crystal, space group, system, theory, remark, result, observed
GeH3Cl, Cmc21, -, DFT (LDA), -, hole mass (harmonic mean over directions) 0.989 m_e, -
CuCoSnSe4, Imma, (001) plane strained biaxially by +1%, DFT-HSE06, -, lattice constant a 7.450 Å; lattice constant b 7.614 Å; lattice constant c 10.43 Å; density 6.256 g/cm³; mean distance to the nearest neighbour 2.469 Å; shortest distance from Se to its first shell of neighbours 2.418 Å, -
Ca2RuTaO6, C2/m, -, MACE-MPA-0 (machine-learned potential), -, shear modulus (Hill average) 56.64 GPa; Young's modulus (Hill average) 152.9 GPa; Poisson's ratio (Hill average) 0.350; longitudinal speed of sound in a polycrystal 6.291 km/s; transverse speed of sound in a polycrystal 3.022 km/s; elastic Debye temperature 438.6 K, -
ZrCoNiZn, F222, -, DFT-PBEsol, doubtful: it relaxed to a cell whose proportions differ from the given one's by over 8%, volume 13.4 Å³ per atom, -
LaScO2Se, Cmcm, -, DFT-HSE06, -, computed band gap 3.12 eV, -
Ta4Co3, P6/mmm, -, v2-sregTM, -, density of states within about 0.2 eV of the Fermi level 0.944 states/eV per atom, -
RbAs4N3O6, P6/mmm, -, HSE06+D3(BJ), doubtful: it includes the strain energy of another functional's geometry, formation energy -0.96 eV per atom, -
Zr4Mo4SiGe3, Pm, -, r2SCAN+SOC, -, density of states within about 0.4 eV of the Fermi level 0.437 states/eV per atom, -
BiIn2TiTe6, Cm, -, r2SCAN+D3(BJ), -, formation energy -0.42 eV per atom, -
Hf2Mn4Al3, P-3m1, -, vdW-DF-C09, -, magnetic moment 0.32 μB per atom, -
ZrTiZnGa, I-4m2, -3.6% biaxial strain in the (001) plane, DFT-PBEsol, -, "density of states within about 0.2 eV of the Fermi level 0.754 states/eV per atom; mean Fermi velocity 3.916 10⁵ m/s; energy relative to the unstrained cell 19.76 meV/atom; mean in-plane stress, positive in tension -5.474 GPa", -
Nb4MoSi3C8, P3m1, (0001) plane strained biaxially by +1.6%, DFT-r2SCAN, -, volume 12.9 Å³ per atom, -
CSe2, P42/mnm, "under a pressure of 0.5 GPa, starting symmetry P42/mnm", evGW0@r2SCAN, -, computed band gap 4.57 eV, -
Co3Cu3Al2, Amm2, -0.75% biaxial strain in the (001) plane, EAM (force field), -, "energy relative to the unstrained cell 0.602 meV/atom; mean in-plane stress, positive in tension -1.034 GPa", -
A15 Fe, Pm-3n, -, rSCAN, -, computed band gap 0.00 eV, "Fe (Im-3m): band gap 0 eV (a metal, no gap)"
La2Ni4CuSi3, P-4m2, "(110) biaxial strain, ε∥ = -1.5%, ε⊥ = 0", DFT-r2SCAN, -, computed band gap 0.00 eV, -
In5GaSb6, P3m1, 6 GPa, DFT-r2SCAN, -, change in volume -10.08 %, -
Nb2CoCu, I4/mmm, +1.5% uniaxial strain along [110], DFT-HSE06, -, volume 14.5 Å³ per atom, -
In3Al2GaN5As, Cm, "ε = -1.5% along [010], all other strain components zero", MACE-MPA-0 (machine-learned potential), -, "energy relative to the unstrained cell 1.729 meV/atom; uniaxial stress, positive in tension -2.506 GPa", -
Mg2Ti2Ir2InAl, P-4m2, (001) plane strained biaxially by +0.5%, WC, doubtful, electron effective mass 1.00 electron masses, -
Sr2SnZr3O9, P4/mmm, -, MACE-MPA-0 (machine-learned potential), without LO-TO splitting, highest zone-center phonon 768 cm⁻¹, -
Sc2AuIn, P4/mmm, -, PET-MAD-S 1.6 (machine-learned potential), -, formation energy -0.68 eV per atom, -
FeIr2Al4, I4/mmm, lattice parameters set to FeCo2Al4 values, PBEsol+SOC, -, density of states within about 0.2 eV of the Fermi level 0.255 states/eV per atom; largest spin moment on one atom 0.000 μB, -
C12H18Cd2Cl4N6Se2, P-1, -, vdW-DF3-opt2, -, computed band gap 2.59 eV, -
C2GeSi, R3m, -1% biaxial strain in the (0001) plane, rev-vdW-DF2, -, "density of states within about 0.2 eV of the Fermi level 0.229 states/eV per atom; energy relative to the unstrained cell 3.131 meV/atom; mean in-plane stress, positive in tension -4.099 GPa", -
HfPtS3Te, P3m1, -, rev-vdW-DF2, -, onset of strong absorption (10 per μm) 1.187 eV; reflectance at 589 nm 39.12 %; refractive index at 589 nm 3.782; extinction coefficient at 589 nm 1.408; refractive index at 193 nm 1.898; extinction coefficient at 193 nm 1.946, -
Au3TeSe3Br, R3m, -, PET-OMat-S (machine-learned potential), -, lowest optical phonon at the zone centre (negative if imaginary) 22.39 cm⁻¹, -
BaLiSi, P63/mmc, -, DFT-PBEsol, -, density of states within about 0.2 eV of the Fermi level 1.519 states/eV per atom; shear modulus (Hill average) 6.40 GPa; Young's modulus (Hill average) 17.88 GPa; elastic constant C11 50.77 GPa; elastic constant C12 23.83 GPa; elastic constant C13 25.06 GPa, -
Cu2Al2SeTe3, C2, -, SG4, -, volume 25.2 Å³ per atom, -
Sr3In2O5Se, P4/mmm, -, EV93, -, mean electronic relative permittivity 4.623; long-wavelength refractive index (mean over directions) 2.150, -
LaBi2, Pnma, -, SevenNet-l3i5 (machine-learned potential), -, volume 32.3 Å³ per atom, -
Co4Al2Si3Ge, Cm, 15 GPa, DFT-PBEsol, -, volume 11.5 Å³ per atom, -